DFT results

1. InGa3O6 [R3]: PW91 volume per atom 10.8 Å³ per atom
2. AlGa2InP4 [Pm]: DFT-r2SCAN volume per atom 21.7 Å³ per atom
3. breithauptite (NiSb) [P6_3/mmc]: SevenNet-l3i5 (machine-learned potential) volume per atom 17.5 Å³ per atom; vs expt.: volume = 17.22 Å³/atom (diffraction)
4. AlAs4Ga2In [Pm]: PET-MAD-S 1.6 (machine-learned potential) volume per atom 24.2 Å³ per atom
5. Mo2NbW2 [C2/m]: DFT-PBE volume per atom 16.3 Å³ per atom
6. spinel CdIn2O4 [Fd-3m]: DFT-PBE volume per atom 14.7 Å³ per atom; vs expt.: volume = 13.75 Å³/atom (diffraction)
7. As2BaZn2 [Pnma]: PET-OMat-S (machine-learned potential) volume per atom 24.0 Å³ per atom; vs expt.: volume = 23.19 Å³/atom (diffraction)
8. CNNaO [Cm]: MACE-MPA-0+D3(BJ) (machine-learned potential) volume per atom 14.3 Å³ per atom